Calculated properties

Ag2ScBO4 (I-4), shear strain of +1.2% between the [100] and [001] directions by DFT (r2SCAN) → static dielectric constant 10
zinc aluminum telluride (ZnAl2Te4) (P-42m) by PET-OMat-S (machine-learned potential) → volume 31 Å³/atom
NaZrO3 (C2/m) by DFT (PBEsol) → formation energy -2.5 eV/atom
MgCd2ZnO4 (Pmm2) by DFT (r2SCAN) → lowest optical phonon at the zone centre (negative if imaginary) 58.77 cm⁻¹, mean lattice thermal conductivity at 300 K 15.84 W/(m K), mean lattice thermal conductivity at 300 K with a single isotope of each element 16.65 W/(m K)
La3FeGe (P4mm) by N12 → density of states within about 0.2 eV of the Fermi level 0.515 states/eV per atom
In4AlP5 (Imm2) by DFT (LDA) → calculated band gap 1.0 eV; vs experiment: Al0.2In0.8P (P63mc): band gap 1.8 eV (nanostructure, 300 K, broad cathodoluminescence peak assigned to the shell)
BaMn2Sb2 (I4/mmm), +2% uniaxial deformation along [100] by DFT (LDA) (remark: not the ground state) → net magnetic moment 1.3 μB/atom
Cs2CaGeCl6 (Fm-3m) by vdW-DF3-opt2 → volume 30 Å³/atom
NbPtS2Se2 (P-3m1) by r2SCAN+D3(BJ) → density of states within about 0.2 eV of the Fermi level 0.419 states/eV per atom
Zn2Al3GaO8 (R-3m) by DFT (r2SCAN) → calculated band gap 4.3 eV
K4HClBr2 (P2/m), (001) plane strained biaxially by +1.5% by hybrid DFT (HSE06) → calculated smallest direct gap 4.973 eV
Y3TaN4 (Cmmm) by PET-OMAD-S (machine-learned potential) → bulk modulus 198 GPa